Calculations on PbSn2Se3 [P-3m1] with PET-OMAD-S (machine-learned potential) yield a bulk modulus B0 of 48 GPa.
With DFT-PBEsol, we obtain for Mg3SSeTe [Cm] an atomic volume of 27.0 A^3/atom.
With hybrid DFT (HSE06), we obtain for layered hexagonal MgMoN2 (at 3 GPa) a calculated energy gap of 1.30 eV.
With hybrid DFT (HSE06), we obtain for Mg2Zn2S3Te [#156] a calculated energy gap of 1.14 eV.
With rev-vdW-DF2, we obtain for Mg2Sc2Cd3Zn [#115] an atomic volume of 20.0 A^3/atom.
Calculations on Sn5SSe2Te2 [#160] with LAK (remark: doubtful: it includes the strain energy of another functional's geometry) yield a formation energy of -0.24 eV/atom.
Calculations on SnSi5 [P3m1] (+1.5% biaxial strain in the (0001) plane) with DFT-PBEsol yield an energy relative to the unstrained structure of 5.255 meV per atom and an average of the two in-plane principal stresses (tension taken as positive) of 2.568 GPa.
With DFT (r2SCAN), we obtain for Si2CSn [#42] (+1.2% biaxial strain in the (001) plane) a cell parameter a of 3.721 Å, a unit-cell edge length b of 9.059 Å, a c of 9.002 Å, a ρ of 4.091 g/cm^3, an average nearest-neighbour interatomic distance of 2.004 Å and a minimum distance from Si to its nearest neighbors of 1.926 Å.
Calculations on CaZnMo2O8 [I-4] with DFT (r2SCAN) yield a ⟨ε∞⟩ of 4.387, an orientationally averaged refractive index in the long-wavelength limit of 2.095 and a signed birefringence (nε − nω) of -0.023.
With DFT (r2SCAN), we obtain for Ti2IClBr4 [#6] a calculated energy gap of 0.46 eV.
With SevenNet-l3i5 (machine-learned potential), we obtain for Pd5Ge7 [#107] a C44 of 14.10 GPa, a Poisson's ratio (Voigt–Reuss–Hill average) of 0.426, a speed of sound (longitudinal, polycrystalline) of 4.064 km s⁻¹, a transverse acoustic velocity vT in polycrystalline form of 1.462 km s⁻¹ and a Debye temperature (elastic) of 189.2 K.
With M06-2X, we obtain for InGaAl2Sb2As2 [Cm] (+1.2% uniaxial strain along [010]) a calculated energy gap of 3.46 eV.
Calculations on ZnCd2HgSe4 [#25] with DFT (r2SCAN) yield a formation energy of -0.64 eV/atom.
With rVV10, we obtain for Pb2CdI6 [#162] (-0.75% biaxial strain in the (0001) plane) an energy relative to the unstrained structure of 0.454 meV per atom and an average of the two in-plane principal stresses (tension taken as positive) of -0.239 GPa.
With hybrid DFT (HSE06), we obtain for InBr [Fm-3m] a calculated energy gap of 1.94 eV. Experiment gives InBr (Cmcm) a band gap of 2.13 eV (an indirect exciton gap, at 2 K, by wavelength-modulated absorption, on a single crystal).
Calculations on Ba2Cu3Ga [#25] with DFT (r2SCAN) yield an atomic volume of 25.4 A^3/atom.